Calculated properties

* MgLi2SiSe4 [I-42m]: HSE06 hybrid DFT (remark: doubtful: two programs disagree under PBEsol) c lattice constant 11.60 Å
* TeO3 [Pnnm]: r2SCAN+D3(BJ) (remark: doubtful) c lattice constant 8.608 Å
* NaInGeF6 [P312]: r2SCAN meta-GGA (remark: doubtful: two programs disagree under PBEsol) c lattice constant 5.602 Å
* MoGeO2 [R-3m], uniaxial strain ε = -3% along [11-20]: r2SCAN meta-GGA c lattice constant 20.78 Å, volumetric mass density 7.196 g/cm3, mean NN distance 2.102 Å, shortest O–X distance (X in the first shell) 2.100 Å, first-shell O bond distance (max.) 2.109 Å, average lateral strain 0.695 %
* Pb3Sn2S4Se [R3m], biaxially strained by +1.6% in the (0001) plane: r2SCAN meta-GGA (remark: doubtful: the cell's symmetry or starting geometry may have kept it from a lower structure) c lattice constant 50.76 Å
* Na2LaO6I [R-3], biaxially strained by +2% in the (11-20) plane: r2SCAN meta-GGA c lattice constant 14.38 Å, volumetric mass density 4.778 g/cm3, mean NN distance 2.035 Å, shortest La–X distance (X in the first shell) 2.384 Å, first-shell La bond distance (max.) 2.432 Å, strain component in the direction normal to (11-20) -1.496 %
* Sn3Ge5 [I-42m]: DFT (PBEsol) (remark: doubtful: the k-mesh, or the interpolation on it, may be too coarse) c lattice constant 6.020 Å
* BaMgAg2V2O8 [P-3], uniaxial strain ε = +2.25% along [1-100]: HSE06 hybrid DFT c lattice constant 7.217 Å, volumetric mass density 5.226 g/cm3, mean NN distance 1.902 Å, shortest V–X distance (X in the first shell) 1.661 Å, first-shell V bond distance (max.) 1.724 Å, average lateral strain -0.766 %
* CsNaOsO4 [I-4], biaxially strained by -0.5% in the (100) plane: r2SCAN meta-GGA c lattice constant 8.003 Å, volumetric mass density 4.190 g/cm3, mean NN distance 2.052 Å, shortest Na–X distance (X in the first shell) 2.316 Å, first-shell Na bond distance (max.) 2.324 Å, strain component in the direction normal to (100) 0.376 %
* Ga5PAsSb3 [R3m], biaxially strained by +0.8% in the (10-10) plane: r2SCAN meta-GGA c lattice constant 51.62 Å, volumetric mass density 5.207 g/cm3, mean NN distance 2.512 Å, shortest P–X distance (X in the first shell) 2.371 Å, first-shell P bond distance (max.) 2.519 Å, strain component in the direction normal to (10-10) -0.549 %
* WNi4 [I4/m], uniaxial strain ε = +2.4% along [110]: r2SCAN meta-GGA c lattice constant 3.468 Å, volumetric mass density 12.15 g/cm3, mean NN distance 2.491 Å, shortest W–X distance (X in the first shell) 2.501 Å, first-shell W bond distance (max.) 2.589 Å, average lateral strain -0.792 %; vs measured: unstrained WNi4 (tetragonal b.c., ordered, I4/m): a = 5.73, c = 3.553 Å (X-ray diffraction)
* Fe2AlSi [P4/mmm], biaxially strained by -1.2% in the (100) plane: r2SCAN meta-GGA c lattice constant 5.518 Å, volumetric mass density 6.526 g/cm3, mean NN distance 2.375 Å, shortest Al–X distance (X in the first shell) 2.446 Å, first-shell Al bond distance (max.) 2.803 Å, strain component in the direction normal to (100) 0.959 %
* Tl2O6BrCl [R3m]: r2SCAN meta-GGA (remark: doubtful: two programs disagree under PBEsol) c lattice constant 16.34 Å
* stannite Cu2ZnSiTe4 [I-42m], +1.2% biaxial strain in the (100) plane: r2SCAN meta-GGA c lattice constant 12.04 Å, volumetric mass density 5.649 g/cm3, mean NN distance 2.580 Å, shortest Te–X distance (X in the first shell) 2.565 Å, first-shell Te bond distance (max.) 2.681 Å, strain component in the direction normal to (100) -1.327 %; vs measured: unstrained Cu2ZnSiTe4 (stannite, I-42m): density 5.77 g/cm³ (300 K, X-ray); unstrained Cu2ZnSiTe4 (tetragonal, I-42m): a = 5.98, c = 11.78 Å
* chalcopyrite copper gallium diselenide, biaxially strained by +0.5% in the (100) plane: HSE06 hybrid DFT c lattice constant 11.17 Å, volumetric mass density 5.430 g/cm3, mean NN distance 2.434 Å, shortest Ga–X distance (X in the first shell) 2.432 Å, first-shell Ga bond distance (max.) 2.432 Å, strain component in the direction normal to (100) -0.578 %; vs measured: unstrained CuGaSe2 (chalcopyrite, I-42d): a = 5.607, c = 11.054 Å, density 5.56 g/cm³
* Ca2Cu2AsSb [P-6m2], -1.2% biaxial strain in the (10-10) plane: r2SCAN meta-GGA c lattice constant 7.996 Å, volumetric mass density 5.257 g/cm3, mean NN distance 2.689 Å, shortest Sb–X distance (X in the first shell) 2.476 Å, first-shell Sb bond distance (max.) 2.483 Å, strain component in the direction normal to (10-10) 0.633 %
* Cd4S3Se [I4/mmm], uniaxial strain ε = +1% along [100]: r2SCAN meta-GGA c lattice constant 10.98 Å, volumetric mass density 6.161 g/cm3, mean NN distance 2.720 Å, shortest Cd–X distance (X in the first shell) 2.675 Å, first-shell Cd bond distance (max.) 2.818 Å, average lateral strain -0.273 %
* CuGa2AsS2 [I-4m2], uniaxial strain ε = +2% along [100]: HSE06 hybrid DFT c lattice constant 16.18 Å, volumetric mass density 4.626 g/cm3, mean NN distance 2.354 Å, shortest S–X distance (X in the first shell) 2.335 Å, first-shell S bond distance (max.) 2.357 Å, average lateral strain -0.536 %
* MnFe7N2 [I4/mmm]: r2SCAN meta-GGA (remark: not the ground state) c lattice constant 7.800 Å, volumetric mass density 7.073 g/cm3
* ZnCN2 (zinc cyanamide) [R-3m], biaxially strained by -1.6% in the (11-20) plane: DFT (PBEsol) c lattice constant 13.77 Å, volumetric mass density 4.239 g/cm3, mean NN distance 1.451 Å, shortest C–X distance (X in the first shell) 1.230 Å, first-shell C bond distance (max.) 1.230 Å, strain component in the direction normal to (11-20) 1.742 %
* LiIrSe2 [R-3m], biaxially strained by +1.5% in the (11-20) plane: r2SCAN meta-GGA c lattice constant 18.47 Å, volumetric mass density 7.787 g/cm3, mean NN distance 2.594 Å, shortest Li–X distance (X in the first shell) 2.820 Å, first-shell Li bond distance (max.) 2.867 Å, strain component in the direction normal to (11-20) -0.852 %
* NaLiHgF6 [P312]: r2SCAN meta-GGA (remark: doubtful: two programs disagree under PBEsol) c lattice constant 4.817 Å
* C40 vanadium disilicide [P6222], biaxially strained by +1% in the (11-20) plane: r2SCAN meta-GGA c lattice constant 6.384 Å, volumetric mass density 4.668 g/cm3, mean NN distance 2.491 Å, shortest Si–X distance (X in the first shell) 2.482 Å, first-shell Si bond distance (max.) 2.679 Å, strain component in the direction normal to (11-20) -0.326 %; vs measured: unstrained VSi2 (CrSi2 type, P6222): density 4.71 g/cm³ (X-ray); unstrained VSi2 (hexagonal, P6222): c = 6.374 Å
* HgCdC4N4S4 [I-4], uniaxial strain ε = +3% along [100]: r2SCAN meta-GGA (remark: doubtful: two programs disagree under PBEsol) c lattice constant 4.175 Å, average lateral strain -1.133 %; vs measured: unstrained HgCdC4N4S4 (I-4): c = 4.218 Å (X-ray diffraction)
* TiO2 [Pmmn]: r2SCAN meta-GGA (remark: doubtful: two programs disagree under PBEsol) c lattice constant 6.119 Å, average nearest-neighbor distance at the 7-coordinate Ti site 2.139 Å
* Cd4HgSeTe4 [I-4], uniaxial strain ε = +2.4% along [110]: HSE06 hybrid DFT c lattice constant 6.396 Å, volumetric mass density 6.019 g/cm3, mean NN distance 2.762 Å, shortest Se–X distance (X in the first shell) 2.684 Å, first-shell Se bond distance (max.) 2.691 Å, average lateral strain -0.857 %
* LiAgZnGeTe4 [I-4]: r2SCAN meta-GGA (remark: doubtful: two programs disagree under PBEsol) c lattice constant 12.96 Å
* L10 AuCu [P4/mmm], +1% uniaxial strain along [100]: r2SCAN meta-GGA c lattice constant 3.667 Å, volumetric mass density 14.87 g/cm3, mean NN distance 2.707 Å, shortest Au–X distance (X in the first shell) 2.707 Å, first-shell Au bond distance (max.) 2.836 Å, average lateral strain -0.436 %; vs measured: unstrained AuCu (tetra-auricupride, P4/mmm): density 15.03 g/cm³; unstrained AuCu (P4/mmm): a = 2.8, c = 3.67 Å (diffraction)
* ZrMo2O8 [C2/m]: r2SCAN+D3(BJ) (remark: doubtful: two programs disagree under rVV10) c lattice constant 5.490 Å
* GaAlN2 [I-42d], biaxially strained by +2.4% in the (100) plane: r2SCAN meta-GGA c lattice constant 9.090 Å, volumetric mass density 4.651 g/cm3, mean NN distance 1.918 Å, shortest Al–X distance (X in the first shell) 1.900 Å, first-shell Al bond distance (max.) 1.901 Å, strain component in the direction normal to (100) -2.677 %
* PbF4 (lead tetrafluoride) [I4/mmm], biaxially strained by +1.5% in the (001) plane: rev-vdW-DF2 (remark: doubtful) c lattice constant 7.984 Å; vs measured: unstrained PbF4 (I4/mmm): a = 4.247, c = 8.028 Å
* Li2CdGeSe2Te2 [Fmm2], +2% biaxial strain in the (010) plane: HSE06 hybrid DFT (remark: doubtful: two programs disagree under PBEsol) c lattice constant 12.35 Å